First-principles data

3C-GaP / r²SCAN / a: 5.451 Å / mass density: 4.129 g cm⁻³ / mean NN distance: 2.361 Å / shortest interatomic distance involving Ga: 2.361 Å; vs measured: a = 5.45 Å (zinc blende), density 4.138 g/cm³ (zinc blende)
TlLiMg3O4 [Cm] / HSE / a: 11.37 Å / b-axis lattice constant: 3.450 Å / lattice parameter c: 8.004 Å / mass density: 5.072 g cm⁻³ / mean NN distance: 2.044 Å / ∠(a, c) of the conventional cell: 133.4 °
CuGaI4 [I-4] / HSE / a: 6.539 Å / lattice parameter c: 11.33 Å / mass density: 4.395 g cm⁻³ / mean NN distance: 2.587 Å / shortest Ga–X distance (X in the first shell): 2.576 Å / longest Ga–X distance (X = first-shell neighbor): 2.576 Å; vs measured: a = 6.123, c = 11.497 Å (diffraction)
BaAg2TiF8 [P2/m], -0.75% biaxial strain in the (100) plane / r²SCAN / a: 4.554 Å / b-axis lattice constant: 7.551 Å / lattice parameter c: 5.467 Å / mass density: 4.913 g cm⁻³ / mean NN distance: 2.099 Å / strain perpendicular to the (100) plane: 0.622 %